Simulation summary

r2SCAN predicts that B2 ZrCo (Pm-3m) has a bulk modulus of 133 GPa. In the lab, it shows a bulk modulus of 140 GPa (polycrystal, 296 K, ultrasonic). r2SCAN gives InTi4S8 (F-43m) a bulk modulus of 66 GPa. r2SCAN gives IrFe4Ta (P3m1, No. 156) a bulk modulus of 205 GPa. r2SCAN gives Ca5Ge3F (I4/mcm, No. 140) a bulk modulus of 48 GPa. r2SCAN gives PbGeO3 (R-3, No. 148) a bulk modulus of 41 GPa. In experiments on PbGeO3 (Pm-3m), the bulk modulus is 196 GPa (powder, Birch-Murnaghan fit to diamond-anvil-cell P-V data). r2SCAN gives ZnAlSbTe (R3m) a bulk modulus of 53 GPa. r2SCAN predicts that Ti2PtGa (I4/mmm) has a bulk modulus of 161 GPa. r2SCAN gives Pd2Tl (Pnma) a bulk modulus of 129 GPa. r2SCAN+U gives corundum-type In2O3 (R-3c, No. 167) a bulk modulus of 176 GPa. When it is measured, the bulk modulus is 176 GPa (powder, room-temperature X-ray diffraction in a diamond anvil cell). r2SCAN+U gives O1-NiO2 (P-3m1, No. 164) a bulk modulus of 64 GPa. r2SCAN+D4 gives Ta3Te2 (I4/mmm, No. 139) a bulk modulus of 63 GPa. r2SCAN+rVV10 predicts that Sn2Na5 (R-3m, No. 166) has a bulk modulus of 22 GPa.